First-principles data

Calculations on FeMnB2 (#38) with r2SCAN+rVV10 yield a magnetic moment of 1.10 μB/atom. In experiments on FeMnB2 (alloy, Pnma), the saturation moment per atom is 0.6816 μB (magnetometry).